compound	space group	system	theory	result	measured
rammelsbergite (nickel diarsenide)	Pnnm, no. 58	-	DFT-PBEsol	volume per atom 16 Å³/atom	volume = 16.29 Å³/atom (diffraction)
HfNb<sub>2</sub>	P-3m1, no. 164	Mn<sub>Hf</sub> center, 16.7% Mn	DFT-r2SCAN	DOS near E<sub>F</sub> (about ±0.4 eV) 1.212 states/eV per atom	-